With PET-OMat-S+D3(BJ) (machine-learned potential), we obtain for Y2Si2O7 in #11 a V/N of 12.9 A^3/atom. In the lab, Y2Si2O7 (P21/m) shows a volume of 12.79 Å³/atom (diffraction).
With MACE-MPA-0 (machine-learned potential), we obtain for Ca2RhPt3 in #166 a V/N of 18.7 A^3/atom.
With r2SCAN, we obtain for Mg2Hg2S3Te in R3m a V/N of 26.9 A^3/atom.
Calculations on Mg2CdZnTe4 in I-42m with PBEsol yield a V/N of 32.2 A^3/atom.
Calculations on Fe4Pd4Ni in #139 with EAM (force field) yield a V/N of 13.1 A^3/atom.
With r2SCAN+D3(BJ), we obtain for montroydite (HgO) (+0.75% uniaxial strain along [100]) a V/N of 16.2 A^3/atom. Experimentally, unstrained HgO (Pnma) has a volume of 16.07 Å³/atom (diffraction).
Calculations on RhAuCd2In2 in P4/mmm with HSE06 yield a V/N of 22.4 A^3/atom.
With r2SCAN+D3(BJ), we obtain for In3GaTe2Se2 in R3m (+1.2% biaxial strain in the (0001) plane) a V/N of 31.7 A^3/atom.
Calculations on Ir7Al3 in C2/m with r2SCAN yield a V/N of 14.0 A^3/atom.
With r2SCAN, we obtain for BaMgSn2O6 in #146 a V/N of 13.2 A^3/atom.
Calculations on MAX-phase Zr2InN with SevenNet-0 (machine-learned potential) yield a V/N of 17.8 A^3/atom.
Calculations on coesite (SiO2) in #15 (-1% biaxial strain in the (100) plane) with r2SCAN yield a V/N of 11.3 A^3/atom. Experimentally, unstrained SiO2 (C2/c) has a volume of 11.39 Å³/atom (diffraction).
Calculations on Hf3Zr3PtPd in #146 with LDA yield a V/N of 18.8 A^3/atom.
With optPBE-vdW, we obtain for Ta6Al7 in #166 a V/N of 16.4 A^3/atom.
Calculations on PNO2F6 in #12 (+2% biaxial strain in the (001) plane) with HSE06+D3 yield a V/N of 12.5 A^3/atom.
Calculations on CO2-III in Cmce with HSE06+D3 (remark: doubtful: two programs disagree under rVV10) yield a V/N of 15.2 A^3/atom. Measurements on CO2 (Pa-3) find a volume of 14.82 Å³/atom (150 K, diffraction).
Calculations on C15 NpRu2 with r2SCAN (remark: doubtful) yield a V/N of 17.6 A^3/atom. As measured, it has a volume of 17.20 Å³/atom (diffraction).
With r2SCAN+D3(BJ), we obtain for CHF3 in #173 (at 8 GPa) a V/N of 8.4 A^3/atom.
Calculations on Cs4IrS4 in C2/m (+3% uniaxial strain along [100]) with PET-OMat-S+D3(BJ) (machine-learned potential) (remark: not the ground state) yield a V/N of 35.1 A^3/atom.
With HSE06, we obtain for Pb2SeS in P4/mmm a V/N of 28.0 A^3/atom.
Calculations on BaCaIn2Bi4 in Imma with PBEsol yield a V/N of 30.6 A^3/atom.
Calculations on Co2AgCuAl6 in #156 with MACE-MPA-0 (machine-learned potential) yield a V/N of 15.0 A^3/atom.
Calculations on LaAlS3 in #221 with r2SCAN yield a V/N of 20.2 A^3/atom.
With r2SCAN, we obtain for InGa3P2Sb2 in #35 (Cmm2 order) a V/N of 25.7 A^3/atom.
Calculations on La4OsRhFe2Si8 in #8 (+1.5% biaxial strain in the (001) plane) with r2SCAN yield a V/N of 18.9 A^3/atom.
With PBEsol, we obtain for Si2Te5 in #12 (remark: doubtful: it relaxed to a cell whose proportions differ from the given one's by over 8%) a V/N of 29.7 A^3/atom.
With r2SCAN, we obtain for Nb2Co3Al in #123 a V/N of 13.0 A^3/atom.
Calculations on Nb8CuNi3Al12 in #166 with PBEsol yield a V/N of 14.7 A^3/atom.
With PBEsol, we obtain for TiAg2Al in #225 a V/N of 16.1 A^3/atom.
With PET-MAD-S 1.6 (machine-learned potential), we obtain for Pb5SSe4 in #12 a V/N of 29.0 A^3/atom.
Calculations on AlTaNi2 in #123 with PBEsol yield a V/N of 12.8 A^3/atom.
Calculations on PbMg2ZnTe4 in #25 with r2SCAN yield a V/N of 35.2 A^3/atom.